Ag<sub>3</sub>Cu<sub>2</sub>NiSn<sub>2</sub> [Pmm2, orthorhombic], -1.5% isotropic strain within the (010) plane | GGA-PBEsol | volume: 16 Å³ per atom
PbZnSSe [R3m] | HSE06@PBE | calculated smallest direct gap: 2.109 eV
rutile RuO<sub>2</sub>, under biaxial strain of +2.4% in the (001) plane, other dimensions fixed | GFN1-xTB (tight binding) | energy relative to the unstrained cell: 14.45 meV/atom | mean in-plane stress, positive in tension: 8.090 GPa
CuInO2 [P4mm] | MACE-MPA-0 (machine-learned potential) | energy of formation: -0.9 eV per atom
AlB<sub>5</sub>N<sub>5</sub>P [Cm, monoclinic] | r2SCAN+rVV10 | volume: 12 Å³ per atom
MoSe<sub>2</sub>, 2D sheet, +2% in-plane uniaxial strain perpendicular to the shortest lattice vector, other dimensions fixed | GGA-PBE | calculated band gap: 1.3 eV
B20 CoSi, +2% uniaxial strain parallel to [001] | GFN1-xTB (tight binding) | lowest optical phonon at the zone centre (negative if imaginary): 157.8 cm⁻¹
MoTe2, sheet | GGA-PBE | calculated band gap: 1.1 eV
ZrTi<sub>6</sub>N<sub>7</sub> [R-3m, rhombohedral], +0.75% uniaxial strain parallel to [1-100] | PET-OMAD-S (machine-learned potential) | energy relative to the unstrained cell: 0.633 meV/atom | uniaxial stress, positive in tension: 2.723 GPa
CrSe2 [P-3m1], +2% uniaxial strain along [11-20] | DFT-LDA | density of states within about 0.2 eV of the Fermi level: 0.634 states/eV per atom | mean Fermi velocity: 3.521 10⁵ m/s | spin polarisation near the Fermi level: 67.54 % | largest spin moment on one atom: 2.698 μB
GdScO<sub>3</sub> [Pmm2, orthorhombic] | GGA-PBE | mean electron mass: 0.71 electron masses
LiZnP [F-43m, cubic], with the lattice vectors of LiZnAs | vdW-DF-C09 | lowest optical phonon at the zone centre (negative if imaginary): 214.7 cm⁻¹
W2TiVO8 [Pmmm], +3% biaxial strain in the (001) plane, other dimensions held | GGA-PBE (remark: doubtful) | mean distance to the nearest neighbour: 2.016 Å | shortest distance from Ti to its first shell of neighbours: 2.030 Å | longest distance from Ti to its first shell of neighbours: 2.036 Å
Mg<sub>3</sub>CdZn<sub>2</sub>S<sub>6</sub> [P3m1, trigonal], with the lattice vectors of Mg<sub>3</sub>CdZn<sub>2</sub>Se<sub>6</sub> | revPBE | hole mass (harmonic mean over directions): 0.652 m_e
Sr2BiNbO6 [P4/mmm] | vdW-DF-C09 (remark: doubtful: it includes the strain energy of another functional's geometry) | energy of formation: -2.5 eV per atom
Ag<sub>3</sub>AuI<sub>4</sub> [P3m1, trigonal], -0.5% isotropic strain within the (0001) plane | PBE0@PBE | calculated band gap: 2.6 eV
CuS2 [Pa-3], -1% uniaxial strain along [111] | r²SCAN | density of states within about 0.4 eV of the Fermi level: 0.497 states/eV per atom | energy relative to the unstrained cell: 0.708 meV/atom | uniaxial stress, positive in tension: -1.289 GPa
RbNaO [P4/nmm, tetragonal] | GGA-PBEsol | hole mass (harmonic mean over directions): 2.837 m_e
Sn<sub>3</sub>SiO<sub>8</sub> [Cmmm, orthorhombic], +1% uniaxial strain parallel to [001] | SevenNet-0 (machine-learned potential) | volume: 11 Å³ per atom
LiAlS<sub>2</sub> [P3m1, trigonal], +3% isotropic strain within the (0001) plane | GGA-PBEsol | lattice constant a: 3.866 Å | lattice constant c: 6.234 Å | density: 2.017 g/cm³ | mean distance to the nearest neighbour: 2.250 Å | shortest distance from S to its first shell of neighbours: 2.136 Å | longest distance from S to its first shell of neighbours: 2.572 Å
GeZrO4 [P21/m], -2% uniaxial strain along [010] | GGA-PBE | volume: 12 Å³ per atom [observed: unstrained GeZrO4 (I41/a): volume = 10.41 Å³/atom (diffraction)]
Li<sub>16</sub>Ta<sub>2</sub>N<sub>8</sub>O [R-3, rhombohedral], +1.5% isotropic strain within the (0001) plane | GGA-PBE | volume: 10 Å³ per atom
InScN2 [P3m1], on the lattice of InAlN2 | GGA-PBEsol | mean distance to the nearest neighbour: 2.017 Å | mean distance from the Sc site to its 4 nearest neighbours: 2.004 Å
KBiTi<sub>2</sub>O<sub>6</sub> [Pmm2, orthorhombic] | RPBE (remark: doubtful: it includes the strain energy of another functional's geometry) | energy of formation: -2.3 eV per atom
Na<sub>3</sub>CuO<sub>2</sub> [Ibam, orthorhombic] | GGA-PBEsol | volume: 14 Å³ per atom
alpha-Ta<sub>2</sub>C [P-3m1, trigonal] | r²SCAN | density of states within about 0.2 eV of the Fermi level: 0.227 states/eV per atom | mean Fermi velocity: 4.536 10⁵ m/s
A15 Nb3Si [Pm-3n] | rSCAN | density of states within about 0.2 eV of the Fermi level: 1.280 states/eV per atom
ZrS<sub>2</sub>, 2D sheet, uniaxial strain of +1.5% parallel to the shortest primitive vector, no Poisson relaxation | PET-MAD-S 1.6 (machine-learned potential) | lowest optical phonon at the zone centre (negative if imaginary): 159.4 cm⁻¹
MnFe<sub>2</sub>CoNi<sub>8</sub> [Pmm2, orthorhombic], uniaxially strained by +2.4% along [010], zero transverse strain | RPBE | net moment: 1.3 μB per atom
HfTi<sub>3</sub>O<sub>8</sub> [Immm, orthorhombic], +2.25% isotropic strain within the (001) plane | GFN1-xTB (tight binding) (remark: doubtful) | mean electron mass: 1.43 electron masses
ThInTe [P4/nmm, tetragonal] | GGA-PBEsol | volume: 28 Å³ per atom
ZrSnTe<sub>4</sub>, 2D sheet | MACE-MPA-0 (machine-learned potential) (remark: without LO-TO splitting) | top optical phonon: 169 cm⁻¹